First-principles data

RbNaTa₄O₁₂ (F4̄3m) by MACE-MPA-0 (machine-learned potential) => volume 16.6 Å³ per atom
Li₂AgCd (F4̄3m), (100) surface, t_film = 9.2 Å by PBE+D3 => theoretical band gap 0.00 eV
ZrSe₂ (P2₁/c), Zr-site Ta, 12.5% Ta-doped by DFT-LDA (remark: doubtful: the moment doesn't fit the electron count, so bands are partly filled on this k-mesh) => net spin moment of the cell 0.560 μB, largest spin moment on one atom 0.241 μB
Bi₂Te₂S, ultrathin sheet by DFT (PBE) (remark: doubtful) => hole mass (harmonic mean over directions) 0.356 m_e
KCrS₂ (R3̄m), (112̄0) surface, t_film = 5.4 Å by DFT (PBE) => magnetic moment 0.58 μB per atom
ZnCdGeSiO₆ (Pc) by HSE06 hybrid DFT => theoretical band gap 4.07 eV
ordered In₀.₅Ga₀.₅N (P3m1), (112̄0) surface, t_film = 8.4 Å by DFT (PBEsol) => theoretical band gap 0.76 eV; vs measured: In0.5Ga0.5N (alloy, wurtzite, P63mc): band gap 1.75 eV (film, 295 K, optical absorption)
BP, B-site Si in a sheet, 1 out of 16 by optB86b-vdW => ionization energy 4.99 eV
NiSi, (001) film, about 8 Å thick, with Ti for the outermost Ni by r²SCAN+SOC => work function 3.77 eV
C15 CaAl₂ (Fd3̄m), neutral vacancy on the Al sublattice, 24-atom simulation cell by DFT-LDA => density of states within about 0.4 eV of the Fermi level 0.494 states/eV per atom
SnGe (F-43m), (110) surface, 11.0 Å film, hydrogen-capped by DFT (PBE) => ionization energy 4.49 eV
2H-CdI₂ (P3̄m1), ultrathin sheet, 2 ML by DFT (PBE) => electron effective mass 0.46 electron masses
ordered In₀.₈Ga₀.₂As (Cm), neutral vacancy on the As sublattice (site 4 of 5), 30-atom host supercell, chemical potentials taken from the elemental phases by r2SCAN meta-GGA => formation energy 2.79 eV
ordered Sn₀.₅Ge₀.₅Te (P4/mmm), (110) surface, t_film = 12.2 Å by WC => ionization energy 4.27 eV
LiAuI₄ (P2₁/c) by PBEsol+D3 => hole mass (harmonic mean over directions) 1.188 m_e
Si7C (P-43m), Ge substituting for Si (next to 1 C), 1 in 28 by LAK => density of states within about 0.4 eV of the Fermi level 0.025 states/eV per atom